DFT results

[r2SCAN meta-GGA] Sr2MgAu4Al3 (P-4m2) (remark: metallic, and in good metals electrons carry most of the heat): κe (Wiedemann–Franz, 300 K) = 22 W/m-K, B/G ratio = 3.62, longitudinal speed of sound = 3.55 km/s, shear wave velocity = 1.60 km/s, mean sound velocity vm = 1.80 km/s, TD = 192 K, κL,min = 0.48 W/m-K
[r2SCAN meta-GGA] BaYPd₂Ga₂ (P3̄m1, no. 164) (remark: metallic, and in good metals electrons carry most of the heat): κe (Wiedemann–Franz, 300 K) = 16 W/m-K, B/G ratio = 4.52, longitudinal speed of sound = 3.52 km/s, shear wave velocity = 1.45 km/s, mean sound velocity vm = 1.64 km/s, TD = 171 K, κL,min = 0.44 W/m-K
[r2SCAN meta-GGA] MgGa₃ (I4/mmm, no. 139) (remark: metallic, and in good metals electrons carry most of the heat): κe (Wiedemann–Franz, 300 K) = 58 W/m-K, B/G ratio = 3.48, longitudinal speed of sound = 3.84 km/s, shear wave velocity = 1.75 km/s, mean sound velocity vm = 1.97 km/s, TD = 225 K, κL,min = 0.60 W/m-K
[r2SCAN meta-GGA] ZrTiN₂ (P4/mmm, no. 123) (remark: metallic, and in good metals electrons carry most of the heat): κe (Wiedemann–Franz, 300 K) = 29 W/m-K, B/G ratio = 1.58, longitudinal speed of sound = 8.89 km/s, shear wave velocity = 5.21 km/s, mean sound velocity vm = 5.78 km/s, TD = 775 K, κL,min = 2.2 W/m-K
[r2SCAN meta-GGA] TaCo₄Al₅ (P4/mmm, no. 123) (remark: metallic, and in good metals electrons carry most of the heat): κe (Wiedemann–Franz, 300 K) = 66 W/m-K, B/G ratio = 1.51, longitudinal speed of sound = 6.72 km/s, shear wave velocity = 3.98 km/s, mean sound velocity vm = 4.41 km/s, TD = 568 K, κL,min = 1.5 W/m-K
[r2SCAN meta-GGA] V2Ru3Zn (P4/mmm) (remark: metallic, and in good metals electrons carry most of the heat): κe (Wiedemann–Franz, 300 K) = 21 W/m-K, B/G ratio = 2.11, longitudinal speed of sound = 6.34 km/s, shear wave velocity = 3.42 km/s, mean sound velocity vm = 3.82 km/s, TD = 479 K, κL,min = 1.3 W/m-K
[r2SCAN meta-GGA] SrMgGaAl₂ (Imm2, no. 44) (remark: metallic, and in good metals electrons carry most of the heat): κe (Wiedemann–Franz, 300 K) = 53 W/m-K, B/G ratio = 1.20, longitudinal speed of sound = 5.72 km/s, shear wave velocity = 3.60 km/s, mean sound velocity vm = 3.96 km/s, TD = 416 K, κL,min = 0.89 W/m-K
[r2SCAN meta-GGA] LaNi₂Ge (R3̄m, no. 166) (remark: metallic, and in good metals electrons carry most of the heat): κe (Wiedemann–Franz, 300 K) = 39 W/m-K, B/G ratio = 3.71, longitudinal speed of sound = 4.27 km/s, shear wave velocity = 1.90 km/s, mean sound velocity vm = 2.15 km/s, TD = 244 K, κL,min = 0.65 W/m-K
[r2SCAN meta-GGA] BaCaAgAu (Amm2) (remark: metallic, and in good metals electrons carry most of the heat): κe (Wiedemann–Franz, 300 K) = 27 W/m-K, B/G ratio = 2.32, longitudinal speed of sound = 2.86 km/s, shear wave velocity = 1.50 km/s, mean sound velocity vm = 1.67 km/s, TD = 159 K, κL,min = 0.33 W/m-K
[r2SCAN meta-GGA] Y₂Ni₃PdGe₄ (P4̄m2, no. 115) (remark: metallic, and in good metals electrons carry most of the heat): κe (Wiedemann–Franz, 300 K) = 32 W/m-K, B/G ratio = 2.47, longitudinal speed of sound = 5.16 km/s, shear wave velocity = 2.65 km/s, mean sound velocity vm = 2.97 km/s, TD = 348 K, κL,min = 0.90 W/m-K
[r2SCAN meta-GGA] antiperovskite Ni₃ZnN (remark: metallic, and in good metals electrons carry most of the heat): κe (Wiedemann–Franz, 300 K) = 12 W/m-K, B/G ratio = 2.84, longitudinal speed of sound = 6.22 km/s, shear wave velocity = 3.05 km/s, mean sound velocity vm = 3.42 km/s, TD = 467 K, κL,min = 1.4 W/m-K [measured: Debye temperature = 336 K (calorimetric, specific heat)]
[r2SCAN meta-GGA] Hf₄RhZn (P4/mmm, no. 123) (remark: metallic, and in good metals electrons carry most of the heat): κe (Wiedemann–Franz, 300 K) = 29 W/m-K, B/G ratio = 2.15, longitudinal speed of sound = 4.12 km/s, shear wave velocity = 2.21 km/s, mean sound velocity vm = 2.47 km/s, TD = 275 K, κL,min = 0.67 W/m-K